First-principles data

CdAs4 in P41212, temperature: 300, bands: hse06, carriers: holes, doping: 19 by strained cells' stresses (r2SCAN+rVV10) => longitudinal modulus used as AMSET input 85 GPa
TlYTe4 in P4/mcc by G0W0@r2SCAN, with spin-orbit coupling where it matters, averaged at 300 K, over all directions => mean G₀W₀ electron effective mass 0.43 m_e
LaAg4Cd8 in I4/mcm by PBEsol => formation energy per atom -0.1 eV/atom
LiIn4Se5 in I4/m by r2SCAN => compression modulus 56 GPa
HfSeS in P3m1 by r2SCAN+D4 => volume 24 Å3/atom
SrErS2 in R-3m by isotropic Eliashberg theory in r2SCAN => T_c (isotropic Migdal–Eliashberg) 0.0 K
CoBe8Ga in R3m by r2SCAN => volume 9 Å3/atom
Mg7Ti9N16 in P-42m by r2SCAN => volume 10 Å3/atom
Lu3CrO6 in Ia-3, temperature: 300 by Boltzmann equation in PET-OMat, on a structure that the potential relaxed and DFT didn't => MLIP-BTE ⟨κ_lat⟩ at room temperature 9.63 W/mK, κ_L along the highest-κ_L direction (BTE, MLIP, 300 K) 9.63 W/mK, lattice thermal conductivity along the least conductive direction at room temperature (BTE, machine-learned potential) 9.63 W/mK, ratio of largest to smallest principal lattice thermal conductivity at room temperature from the phonon Boltzmann equation with a machine-learnt potential 1.00, directionally averaged lattice thermal conductivity κ_L of the isotopically pure crystal at room temperature from the phonon BTE with an ML potential 9.63 W/mK, mean relative phonon linewidth at room temperature (BTE, machine-learning potential) 1.46 %
GaAlTe5 in Cm by r2SCAN+rVV10 => net magnetic moment μ 0.0 μB/atom
Rb2Tl2HgMn5Te8 in P21212 by HSE06 => theoretical band gap in the presence of spin-orbit coupling 1.63 eV
corundum-type V2O3 (0001) by r2SCAN => work function Φ 3.4 eV [observed: V2O3 (R-3c): work function 4.9 eV (average for clean surface)]
cubic GeSe by r2SCAN => net magnetic moment μ 0.0 μB/atom
SnTe in R3m by r2SCAN+rVV10 => formation energy per atom -0.3 eV/atom [observed: SnTe (cubic, Fm-3m): formation enthalpy -61.1 kJ/mol]
MgSi7C7 in P3m1 by PBEsol => shear modulus μ 151 GPa, tensile modulus 357 GPa
Ti2VN3 in P-3m1 by r2SCAN => net magnetic moment μ 0.0 μB/atom
Rb3BaYZrSb4 in P1 by an independent-particle absorption spectrum (r2SCAN, shifted to HSE06's gap) => theoretical offset of the absorption edge above E_g 0.18 eV
Sr2Tl in P-62m by r2SCAN => compression modulus 22 GPa
TlF in Fm-3m by optB86b-vdW => volume 22 Å3/atom [observed: TlF (Pma2): volume 21.63 Å³/atom (diffraction)]
Ga2Se5 in I4/m by HSE06+D3 => theoretical minimum vertical gap between the valence and conduction bands 2.39 eV, theoretical band gap in the presence of spin-orbit coupling 2.26 eV, D_calc 5.52 g/cm^3, signed distance to the hull of all other phases (positive above) 44 meV/atom
ordered Hg0.5Cd0.5S in P-4m2, temperature: 300 by Boltzmann equation in r2SCAN+rVV10 => mean κ_lat at room temperature obtained by solving the phonon Boltzmann equation with r2SCAN force constants 0.98 W/mK, smallest principal value of the lattice thermal conductivity tensor at room temperature from the Boltzmann transport equation with r²SCAN 0.70 W/mK, κ_ph anisotropy ratio (max/min, 300 K, r2SCAN-BTE) 1.62, average frequency-normalised phonon broadening at room temperature from r2SCAN including dispersion interactions 6.1 %, relative coherence contribution to the lattice thermal conductivity at room temperature (BTE, r2SCAN) 11.08 %
Y3Ni2BeB6 in Cmmm by r2SCAN => net magnetic moment μ 0.0 μB/atom
TmTh2Pt2AgSn3 in Amm2 by r2SCAN+rVV10 => D_calc 11.86 g/cm^3, signed distance to the hull of all other phases (positive above) 114 meV/atom, DOS at the Fermi level 0.42 per eV per atom
Ba6NiIn2 in P-62m, wavelength: 633, thickness: 10 by PBEsol => smallest principal value of ħω_p 1.73 eV, ratio of the second-largest to the largest principal plasma energy 1, reflectance at 633 nm 54 %, plasmonic FOM (−Re ε/Im ε) at 633 nm 0.27, color coordinate L* 79, redness (a*) 0.00